DFT results

| Formula | Space group | Case | Functional | Remark | Result | experiment |
|---|---|---|---|---|---|---|
| Al3GaN4 | Cm | -1.5% equibiaxial strain in (001), other strain components zero | HSE06@PBE | - | computed energy gap 5.12 eV | Al3GaN4 (alloy, P63mc): band gap = 5.2 eV (film, doped, 295 K, photoluminescence) |
| CaCNSb | R3m | at 1 GPa | GGA-PBEsol | - | lowest q = 0 optical phonon frequency ν_opt (minus sign if imaginary) 67.51 cm^-1 | - |
| Sc2F3Cl3 | P-6m2 | - | GGA-PBEsol | - | ρ 3.446 g/cm3 | - |
| NbRuSr2O6 | P4/mmm | at p = 3 GPa | r²SCAN | doubtful | density of states within about 0.2 eV of the Fermi energy 0.144 states/eV per atom; spin polarization near the Fermi level -87.96 %; largest single-site spin moment (m_max) 0.608 μB | - |
| W2Ta2C3N | Fmm2 | - | GGA-PBE | - | volume per atom 10.9 Å³/atom | - |
| anti-Ruddlesden-Popper Ca4Sb2O | I4/mmm | (001) biaxial strain, ε = +1.6% | GGA-PBEsol | doubtful | orientationally averaged electronic relative permittivity εr,∞ 9.784; orientationally averaged refractive index in the long-wavelength limit 3.128 | - |
| Hf3ZrO8 | C2/m | at p = 6 GPa | LDA | - | hole effective mass (harmonic mean over directions) 1.855 m₀ | - |
| Cs6OCl4 | R-3c | -1% uniaxial deformation along [0001] | GGA-PBEsol | - | conduction-band effective mass 0.39 m₀ | - |
| IrPdCoFe | Pmmm | - | SevenNet-0 (machine-learned potential) | - | polycrystalline shear modulus in the Voigt-Reuss-Hill approximation 52.80 GPa; E_Hill 142.3 GPa; isotropic Poisson ratio (VRH) 0.348; longitudinal sound velocity vl (polycrystalline) 4.158 km/s; transverse elastic wave velocity in the polycrystal 2.008 km/s; Debye temperature derived from elastic moduli 285.0 K | - |
| CoCuSbAs | P3m1 | - | GGA-PBE | - | density of states within about 0.2 eV of the Fermi energy 0.734 states/eV per atom; average Fermi velocity 4.072 10⁵ m/s | - |
| TaTiC2 | R-3m | (0001) biaxial strain, ε = -0.5% | r²SCAN | - | density of states within about 0.2 eV of the Fermi energy 0.278 states/eV per atom; average Fermi velocity 7.311 10⁵ m/s | - |
| Ge2Si | C2/m | - | LDA | - | volume per atom 21.0 Å³/atom | - |
| B1 rubidium bromide | - | - | GW (G₀W₀@PBE) | - | computed energy gap 6.75 eV | band gap = 7.4 eV (rocksalt) |
| BiScNa2Sb | P4/nmm | - | GGA-PBE | - | density of states within about 0.2 eV of the Fermi energy 0.890 states/eV per atom | - |
| kesterite Cu2ZnSnSe4 | I-4 | -2.25% uniaxial strain along [001], other dimensions held | GGA-PBEsol | - | E(ε) − E(0) 3.073 meV/atom; axial stress under uniaxial loading (tensile positive) -1.895 GPa | - |
| wurtzite germanium carbide | P6_3mc | starting from the wurtzite structure | revTPSS | doubtful: it includes the strain energy of another functional's geometry | formation energy 0.28 eV/atom | - |
| Mg2Zn2S3Se | P3m1 | - | GGA-PBE | - | a 3.987 Å; unit cell dimension c 13.07 Å; ρ 3.272 g/cm3; average nearest-neighbor distance ⟨dNN⟩ 2.418 Å | - |
| AlGaSc3N5 | Cm | - | GGA-PBEsol | - | transverse elastic wave velocity in the polycrystal 5.353 km/s; Debye temperature derived from elastic moduli 811.6 K | - |
| vanadium pentoxide | P-1 | (100) biaxial strain, ε = +2% | PBE+D3(BJ) | - | volume per atom 13.2 Å³/atom | unstrained V2O5 (Pmmn): volume = 12.65 Å³/atom (diffraction) |
| MgZnO2 | R3m | - | WC | - | formation energy -2.06 eV/atom | - |
| AlGa2As3 | P3m1 | - | LDA | doubtful | static dielectric constant 14.6 | - |
| MoZrHf2N4 | P3m1 | +2% equibiaxial strain in (0001), other strain components zero | PET-OMat-S (machine-learned potential) | - | E(ε) − E(0) 13.67 meV/atom; direction-averaged in-plane stress σip (positive for tension) 8.795 GPa | - |
| Ge2SbAsSe5 | P3m1 | - | rev-vdW-DF2 | - | ρ 5.685 g/cm3; average nearest-neighbor distance ⟨dNN⟩ 2.769 Å; a 3.953 Å; unit cell dimension c 15.90 Å; average Se-site bond length (first coordination sphere) 2.821 Å | - |
| CrInO3 | R3c | +2% equibiaxial strain in (10-10), other strain components zero | MACE-MPA-0 (machine-learned potential) | - | E(ε) − E(0) 10.71 meV/atom; direction-averaged in-plane stress σip (positive for tension) 7.064 GPa | - |